Within DFT-PBEsol, AuMg₅ (space group No. 123) is found to have a product of resistivity and electron mean free path along the c direction of 10.71 10⁻¹⁶ Ω m².
AgCaGeSi₂ (space group No. 107) was studied in vdW-DF3-opt2, where its atomic volume equals 19.6 Å^3/atom.
AlCo3Pt2 (space group P2/m) was studied in PET-OMat-S (machine-learned potential), where its ΔE_f equals -0.22 eV/atom.
Within BEEF-vdW, PbSn₅As₆ (space group No. 8) is found to have an atomic volume of 30.5 Å^3/atom.
Al₂BaTe₂Se₂ (space group No. 30) was studied in DFT-PBEsol, where its electron band mass equals 0.37 m0.
Within DFT-HSE06, Al₃In₄P₆Sb (space group No. 8) is found to have a ΔE_f of -0.44 eV/atom.
Within DFT-r2SCAN, Heusler SnCo₂Sc is found to have a near-Fermi-level density of states (DOS, window half-width ≈ 0.2 eV) of 0.439 states/eV per atom, a mean magnitude of the group velocity on the Fermi surface of 4.177 10⁵ m/s, a spin polarization P close to the Fermi level of 21.80 % and a largest local magnetic moment (spin contribution) of 0.891 μB. Measurements on it find an ordered moment of 0.55 μB (for Co, magnetization at 5 K).
In₃NaSb₂Te₂ (space group No. 115) was studied in DFT-r2SCAN, where its atomic volume equals 37.0 Å^3/atom.
Within DFT-PBEsol, PbCuTi₂ (space group No. 123) is found to have an elastic constant C13 of 103.4 GPa, an elastic constant C33 of 179.4 GPa, an elastic constant C44 of 90.77 GPa, a Voigt-Reuss-Hill Poisson ratio ν_VRH of 0.314, a longitudinal sound velocity v_l (polycrystalline) of 4.569 km/s and a transverse acoustic velocity v_T in polycrystalline form of 2.379 km/s.
AuInO₂ (space group No. 194) was studied in DFT-PBEsol (remark: without LO-TO splitting), where its highest Γ-point phonon frequency equals 655 cm⁻¹.
Within HSE12, cubic calcium ferrate(IV) (lattice fixed to that of SrFeO₃) is found to have a near-Fermi-level density of states (DOS, window half-width ≈ 0.2 eV) of 0.072 states/eV per atom, a spin polarization P close to the Fermi level of 100 % and a largest local magnetic moment (spin contribution) of 3.754 μB. As measured, CaFeO3 (Pnma) has an ordered moment of 3.5 μB (for Fe, the larger of two Fe moments, in a spiral model, at 15 K, by neutron diffraction, on a powder).
ZnPtBa₂ (space group No. 38) was studied in DFT-r2SCAN, where its mass per unit volume equals 6.735 g/cc, its mean nearest-neighbor separation equals 2.940 angstrom, its unit-cell edge length a equals 4.573 angstrom, its lattice parameter b equals 4.657 angstrom, its lattice parameter c equals 12.39 angstrom and its average distance from the Ba site to its 7 nearest neighbors equals 3.461 angstrom.